Computed values

Formula; Space group; Case; lab value; Functional; Remark; Highest-frequency Γ mode without LO–TO splitting [cm⁻¹]
delta-WN; -; +3.6% uniaxial strain along [1-100]; -; r²SCAN; without LO-TO splitting; 477
Na₂TaNbO₆; No. 146; -; -; SevenNet-l3i5 (machine-learned potential); without LO-TO splitting; 892
Pb₂TiSnO₆; No. 123; -; -; SevenNet-0 (machine-learned potential); without LO-TO splitting; 715
NbZr3O8; Pmm2; -; -; SevenNet-0 (machine-learned potential); without LO-TO splitting; 596
GeBi₂SeTe₃; No. 44; -; -; SevenNet-0 (machine-learned potential); without LO-TO splitting; 181
cooperite (PtS); -; +1% biaxial strain in the (001) plane; -; optB88-vdW; without LO-TO splitting; 458
zinc-blende FeN; F-43m; +2.4% biaxial strain in the (001) plane, other dimensions held; -; PBEsol; without LO-TO splitting; 616
SnSi₅; No. 119; on the lattice of GeSi5; -; PET-MAD-S 1.6 (machine-learned potential); without LO-TO splitting; 537
ordered InP₀.₇₅As₀.₂₅; No. 115; -; -; AM05; without LO-TO splitting; 323
Cs2SnI6; Fm-3m; -; -; r²SCAN; without LO-TO splitting; 159
VTaC2; P4/mmm; -; -; MACE-MPA-0 (machine-learned potential); without LO-TO splitting; 570
ScPtSb; No. 216; on the lattice of ScNiSb; -; PET-OMat-S (machine-learned potential); without LO-TO splitting; 282
GeSb₂Se₄; No. 166; -; -; LDA; without LO-TO splitting; 199
ordered Ge₀.₁₂₅Si₀.₈₇₅; No. 38; +0.5% uniaxial strain along [001]; -; PBEsol; without LO-TO splitting; 500
molybdomenite (PbSeO₃); -; -; -; rVV10; without LO-TO splitting; 725
Na₃PaF₈; No. 139; -1.2% uniaxial strain along [001]; -; PBEsol; without LO-TO splitting; 535
NiAgCuAl; No. 216; -; -; EAM (force field); without LO-TO splitting; 243
4H-Cu; P63/mmc; -; -; GFN1-xTB (tight binding); without LO-TO splitting; 149
tetragonal LaNbO₄; -; at 6 GPa; LaNbO4 (monoclinic fergusonite, C2/c) at ambient pressure: highest zone-centre phonon = 803.4 cm⁻¹ (powder, 300 K, Raman spectroscopy); PET-MAD-S 1.6 (machine-learned potential); without LO-TO splitting; 772
MoP; P-6m2; -1% uniaxial strain along [11-20]; unstrained MoP (P-6m2): highest zone-centre phonon = 409 cm⁻¹ (single crystal, Raman at room temperature); PBE; without LO-TO splitting; 401
ordered Sn₀.₁₂₅Si₀.₃₇₅Ge₀.₅; No. 25; +2% biaxial strain in the (001) plane; -; r²SCAN; without LO-TO splitting; 396
CuGaAsBr; I212121; -; -; PET-MAD-S 1.6 (machine-learned potential); without LO-TO splitting; 308
HfZr₂TiO₈; No. 21; -0.8% uniaxial strain along [001]; -; r²SCAN; without LO-TO splitting; 823
NbP; I41md; +0.5% biaxial strain in the (001) plane; unstrained NbP (non-centrosymmetric body-centred tetragonal (NbAs type), I41md): highest zone-centre phonon = 389.2 cm⁻¹ (single crystal, 300 K, polarized micro-Raman); MACE-MPA-0 (machine-learned potential); without LO-TO splitting; 277
TlGaS₂; -; two-dimensional (2D) nanosheet, +2% biaxial strain in its plane; -; LDA; without LO-TO splitting; 309
ordered Sn₀.₅Si₀.₅O₂; No. 65; -; -; PET-OMat-S (machine-learned potential); without LO-TO splitting; 795
D022 VAl3; I4/mmm; +3.6% biaxial strain in the (001) plane, other dimensions held; -; PET-MAD-S 1.6 (machine-learned potential); without LO-TO splitting; 344
SiO₂; No. 152; +3.6% biaxial strain in the (0001) plane; unstrained SiO2 (P3221): highest zone-centre phonon = 1157 cm⁻¹ (1.5 K, infrared reflectivity fit); LDA; without LO-TO splitting; 1156
SnS₂; -; two-dimensional (2D) nanosheet, +4% uniaxial strain along a shortest lattice vector, other dimensions held; -; MACE-MPA-0 (machine-learned potential); without LO-TO splitting; 306
ordered Cd₀.₅Hg₀.₅Se; No. 115; -1.5% biaxial strain in the (001) plane; -; LDA; without LO-TO splitting; 196
Ta₂CO; No. 187; -; -; SevenNet-0 (machine-learned potential); without LO-TO splitting; 468
PtO₂; -; two-dimensional (2D) nanosheet; -; rSCAN; without LO-TO splitting; 589